Calculated properties

PBE+D3(BJ) predicts that WS₂ in No. 194 ((0001)-plane biaxial strain: -3%) has a lowest zone-center optical phonon frequency (negative if imaginary) of 30.99 cm-1, a mean electronic dielectric constant ε∞ of 11.55, a mean long-wavelength refractive index of 3.399 and a signed birefringence (nε − nω) of -1.045. Measurements on WS2 (P63/mmc) find a size of the birefringence of 1.31 (roughly, optically negative, for light of 1,550 nm, by spectroscopic ellipsometry, on exfoliated multilayer flakes). Measurements on unstrained WS2 (3R, R3m) find an electronic permittivity of 19 (in the basal plane, 298 K, derived from reflectance at 0.83 um). Measurements on unstrained WS2 (layered, uniaxial, P63/mmc) find a refractive index of 2.44 (at 1550 nm, along c, spectroscopic ellipsometry).

MACE-MPA-0 (machine-learned potential) gives AgCuAl in Imm2 a lowest zone-center optical phonon frequency (negative if imaginary) of 123.8 cm-1.

LDA predicts that 1T-TaSe2 in P-3m1 (-3% biaxial strain in the (0001) plane) has a lowest zone-center optical phonon frequency (negative if imaginary) of 160.8 cm-1.

PET-OMAD-S (machine-learned potential) gives VTiGe₂ in No. 65 a lowest zone-center optical phonon frequency (negative if imaginary) of -61.68 cm-1.

PET-OMAD-S (machine-learned potential) predicts that TiSi in Cmmm has a lowest zone-center optical phonon frequency (negative if imaginary) of 187.8 cm-1.

r²SCAN+rVV10 gives La₂PbTiO₆ in No. 148 a lowest zone-center optical phonon frequency (negative if imaginary) of 60.10 cm-1.

PBE gives MgO in No. 225 ((001)-plane biaxial strain: -1.6%) a lowest zone-center optical phonon frequency (negative if imaginary) of 330.4 cm-1, a mean electronic dielectric constant ε∞ of 3.136, a mean long-wavelength refractive index of 1.771 and a signed birefringence (nε − nω) of 0.019. Experimentally, unstrained MgO (Fm-3m) has a refractive index of 1.74 (at 589 nm). Experimentally, unstrained MgO (NaCl type, Fm-3m) has an electronic permittivity of 2.95 (infrared reflectivity oscillator fit).

PBE predicts that C15 Laves phase TaV₂ ((001)-plane biaxial strain: +2.4%) has a lowest zone-center optical phonon frequency (negative if imaginary) of 141.5 cm-1.

PET-OMAD-S (machine-learned potential) predicts that hexagonal diamond Si in No. 194 has a lowest zone-center optical phonon frequency (negative if imaginary) of 84.34 cm-1.

SevenNet-0 (machine-learned potential) gives NaLiSb2F12 in R-3m a lowest zone-center optical phonon frequency (negative if imaginary) of -41.65 cm-1.

PET-MAD-S 1.6 (machine-learned potential) gives AuSbAsBr in No. 160 a lowest zone-center optical phonon frequency (negative if imaginary) of 54.80 cm-1.

rVV10 gives GeSc₄Te₇ in No. 164 a lowest zone-center optical phonon frequency (negative if imaginary) of 16.22 cm-1.

rigid-ion Morse (force field) gives Ca₂SnTiO₆ in No. 123 a lowest zone-center optical phonon frequency (negative if imaginary) of 72.55 cm-1.

rev-vdW-DF2 gives Ti in P6/mmm a lowest zone-center optical phonon frequency (negative if imaginary) of 126.5 cm-1.

CHGNet 0.3.0 (machine-learned potential) gives PdTe₂ in No. 164 a lowest zone-center optical phonon frequency (negative if imaginary) of 69.81 cm-1.

SevenNet-0 (machine-learned potential) gives Sc2LaAlO6 in R3 a lowest zone-center optical phonon frequency (negative if imaginary) of 107.3 cm-1.

MACE-MPA-0 (machine-learned potential) gives La₂FeSiO₆ in No. 123 a lowest zone-center optical phonon frequency (negative if imaginary) of -219.4 cm-1.

MACE-MPA-0 (machine-learned potential) predicts that RuCo₂IrSi₈ in No. 47 has a lowest zone-center optical phonon frequency (negative if imaginary) of 61.26 cm-1.

SevenNet-l3i5 (machine-learned potential) predicts that ordered AgAsSe₁.₇₅S₀.₂₅ in No. 160 has a lowest zone-center optical phonon frequency (negative if imaginary) of -55.20 cm-1.

Tersoff (force field) predicts that SiGe in R-3m has a lowest zone-center optical phonon frequency (negative if imaginary) of 142.7 cm-1.

PET-MAD-S 1.6 (machine-learned potential) predicts that CsK3Se6 in Cm has a lowest zone-center optical phonon frequency (negative if imaginary) of 43.11 cm-1.

PBE predicts that ordered Hf₀.₅Zr₀.₅N in No. 187 (under uniaxial strain of +2.4% in the [0001] direction) has a lowest zone-center optical phonon frequency (negative if imaginary) of 149.6 cm-1.

rigid-ion Morse (force field) gives cubic CaTiO₃ (under 6 GPa pressure) a lowest zone-center optical phonon frequency (negative if imaginary) of 150.8 cm-1.

PBEsol gives GaBAs2 in R3m (on the lattice of GaBP2) a lowest zone-center optical phonon frequency (negative if imaginary) of 60.79 cm-1.

PBEsol predicts that Na₂O in No. 224 has a lowest zone-center optical phonon frequency (negative if imaginary) of -30.37 cm-1.

MACE-MPA-0 (machine-learned potential) gives α-MoSi2 in I4/mmm (-0.75% biaxial strain in the (110) plane) a lowest zone-center optical phonon frequency (negative if imaginary) of 252.4 cm-1.

rev-vdW-DF2 predicts that WP in No. 109 has a lowest zone-center optical phonon frequency (negative if imaginary) of 112.3 cm-1.

PBEsol predicts that AlBN₂ in No. 8 has a lowest zone-center optical phonon frequency (negative if imaginary) of 238.2 cm-1 and a mean electronic dielectric constant ε∞ of 4.984.

PET-OMat-S (machine-learned potential) gives Th₃Ge₂ in No. 127 a lowest zone-center optical phonon frequency (negative if imaginary) of 62.72 cm-1.

PBEsol predicts that BAlNAs in Pmc21 has a lowest zone-center optical phonon frequency (negative if imaginary) of 93.44 cm-1.

r2SCAN gives AlB2-type MgB₂ in No. 191 (under uniaxial strain of +4.5% in the [1-100] direction, other dimensions fixed) a lowest zone-center optical phonon frequency (negative if imaginary) of 313.6 cm-1.

PBE predicts that ordered In₀.₅Ga₀.₅As₀.₅Sb₀.₅ in No. 25 ((001)-plane biaxial strain: +1.2%) has a lowest zone-center optical phonon frequency (negative if imaginary) of 49.80 cm-1.